{"formula": "Hg3S2Se", "sg": "I-4m2", "xc": "Stillinger-Weber (force field)", "volume per atom [Å^3/atom]": 26.1}
{"formula": "LaYS3", "sg": "P3m1", "xc": "MACE-MPA-0 (machine-learned potential)", "volume per atom [Å^3/atom]": 25.4}
{"formula": "IrPd2Rh", "sg": "No. 12", "xc": "GGA-PBEsol", "volume per atom [Å^3/atom]": 14.1}
{"formula": "Ta2Se", "sg": "P4/nmm", "xc": "GGA-PBE", "volume per atom [Å^3/atom]": 20.3, "lab value": "volume = 18.67 Å³/atom (diffraction)"}
{"formula": "AsPSiZn", "sg": "No. 9", "xc": "GGA-PBEsol", "volume per atom [Å^3/atom]": 19.9}
{"formula": "BaCl2", "sg": "No. 189", "xc": "MACE-MPA-0 (machine-learned potential)", "volume per atom [Å^3/atom]": 30.4, "lab value": "BaCl2 (Fm-3m): volume = 32.95 Å³/atom (diffraction)"}
{"formula": "C4Si3Ta", "sg": "No. 156", "xc": "GGA-PBEsol", "volume per atom [Å^3/atom]": 11.3}
{"formula": "ordered K0.25Rb0.75H", "sg": "No. 221", "xc": "GGA-PBEsol", "volume per atom [Å^3/atom]": 25.1}
{"formula": "GaInN6Sc3Y", "sg": "No. 8", "xc": "GGA-PBEsol", "volume per atom [Å^3/atom]": 11.7}
{"formula": "Al3Ir2Rh", "sg": "No. 164", "xc": "MACE-MPA-0 (machine-learned potential)", "volume per atom [Å^3/atom]": 13.6}
{"formula": "CdO6Sn2Zn", "sg": "No. 146", "xc": "GGA-PBEsol", "volume per atom [Å^3/atom]": 12.1}
{"formula": "As3Ca2Cs5", "sg": "No. 139", "xc": "AM05", "volume per atom [Å^3/atom]": 38.6}
{"formula": "K2P3Pb", "sg": "No. 166", "xc": "r²SCAN", "volume per atom [Å^3/atom]": 24.1}
{"formula": "ordered PbTe0.25S0.75", "sg": "No. 221", "xc": "r²SCAN", "volume per atom [Å^3/atom]": 29.0}
{"formula": "tetragonal AgInS2", "xc": "GGA-PBEsol", "volume per atom [Å^3/atom]": 23.8, "lab value": "volume = 24.16 Å³/atom (diffraction)"}
{"formula": "Br3Ca4ISi", "sg": "No. 215", "xc": "LDA", "volume per atom [Å^3/atom]": 35.1}